Fr3Ag3Sb2 (R-3m)
functional: PET-MAD-S 1.6 (machine-learned potential)
elastic constant C44: 3.89 GPa
Poisson's ratio (Hill average): 0.365
longitudinal speed of sound in a polycrystal: 1.824 km/s
transverse speed of sound in a polycrystal: 0.842 km/s
elastic Debye temperature: 83.07 K

RbO2F2 (C2/m), (010) face, slab thickness = 4.4 Å
functional: v2-sregTM
density of states within about 0.2 eV of the Fermi level: 0.980 states/eV per atom

wollastonite-type calcium metagermanate, substitutional Au on the Ge site (Au_Ge) (site 2 of 3), site fraction 1/6
functional: GW (G0W0@r2SCAN)
computed gap between filled and empty levels: 2.141 eV

SrInP (Pnma), (100) face, slab thickness = 11.1 Å
functional: r²SCAN
computed band gap: 0.00 eV

Nb4TaIr11 (P4/mmm), middle pair
functional: mBEEF
density of states within about 0.4 eV of the Fermi level: 0.506 states/eV per atom

indium metal (In) (Im-3m)
functional: WC
volume: 26.3 Å³/atom
observed: In (I4/mmm): volume 26.02 Å³/atom (diffraction)

anti-CdI2-type dititanium monoxide
functional: LDA
density of states within about 0.4 eV of the Fermi level: 0.428 states/eV per atom

NbCoAs (Pnma)
functional: r²SCAN
density of states within about 0.4 eV of the Fermi level: 0.726 states/eV per atom

Rh5Zn4Si (P4/mmm), (110) face, slab thickness = 4.2 Å
functional: HSE06
computed band gap: 0.00 eV

TiIr2Ga (I4/mmm), (100) face, slab thickness = 4.1 Å
functional: r2SCAN+SOC
surface energy: 2.44 J/m2

MgMn2P2O8F2 (P-1), neutral missing O atom (v_O) (site 4 of 4), 30-site supercell
functional: r²SCAN
computed gap between filled and empty levels: 0.773 eV

LaPdAl11 (P-1), neutral missing Al atom (v_Al) (next to 10 Al), 26-site supercell, all Δμ = 0 relative to the elemental phases
functional: MACE-MPA-0 (machine-learned potential)
defect formation energy: 0.29 eV

Zr2AgAl2 (P4/mbm)
functional: HSE06
density of states within about 0.4 eV of the Fermi level: 0.363 states/eV per atom

MnCu2Zn6 (C2/m), (010) face, slab thickness = 3.8 Å
functional: vdW-DF-cx
remark: not the ground state
density of states within about 0.2 eV of the Fermi level: 0.480 states/eV per atom
largest spin moment on one atom: 3.747 μB

BaPdPb3 (Fmm2)
functional: HSE06
computed band gap: 0.00 eV

In6AlGa3P10 (Pm)
functional: SevenNet-l3i5 (machine-learned potential)
volume: 24.2 Å³/atom

In5NP4 (Cm), neutral P vacancy (site 3 of 4), 30-atom cell
functional: GGA-PBEsol
remark: doubtful: the moment doesn't fit the electron count, so bands are partly filled on this k-mesh
net spin moment of the cell: 0.546 μB
largest spin moment on one atom: 0.033 μB

Fe5Rh, (100)-oriented slab, around 13 angstroms thick, outermost iron swapped out for nickel
functional: r²SCAN
work function: 4.42 eV

IrRhZn4Si2, (11-20)-oriented slab, around 8 angstroms thick, outermost iridium swapped out for ruthenium
functional: vdW-DF-C09
work function: 4.54 eV

Ta5MoN6 (P31m), neutral interstitial H (H_i), 36-site supercell
functional: HSE06
density of states within about 0.4 eV of the Fermi level: 0.265 states/eV per atom

Nb4InC2Se (P-6m2), N substituting for C, 25% N
functional: GGA-PBEsol
density of states within about 0.4 eV of the Fermi level: 0.467 states/eV per atom

MgSc3S (Pm-3m), substitutional Se on the S site (Se_S), doped with 12.5% selenium
functional: r²SCAN
lattice constant a: 4.891 Å
mean distance from the doped site to its 6 nearest neighbours: 2.506 Å
change in volume per atom: 1.270 %

anti-K2NiF4-type K4OBr2
functional: r2SCANh
computed widest gap near the Fermi level: 2.087 eV
computed gap between filled and empty levels: 2.087 eV

diindium selenide (In2Se) (P63/mmc), (0001) face, slab thickness = 22.5 Å
functional: HSEsol+SOC
remark: doubtful: it includes the strain energy of another functional's geometry
surface energy: 0.26 J/m2